Simulation summary

[DFT-PBEsol] cubic V3Si: cell volume per atom = 12.7 Å3/atom [observed: volume 13.30 Å³/atom (diffraction)]
[DFT-HSE06] Pt2VSnSe8 (space group #10): magnetic moment per atom = 0.11 μB per atom
[DFT-HSE06] Al4Ga3Ba2Ge (space group #115), +4.5% (001) biaxial strain, out-of-plane dimension fixed: near-Fermi-level density of states (DOS, window half-width ≈ 0.2 eV) = 0.227 states/eV per atom, total energy per atom referenced to zero strain = 33.77 meV per atom, avg. in-plane stress (+ = tension) = 4.724 GPa
[AM05] Bi2VZr3Hf3 (space group #189) (remark: doubtful: it includes the strain energy of another functional's geometry): ΔH_f = -0.22 eV/atom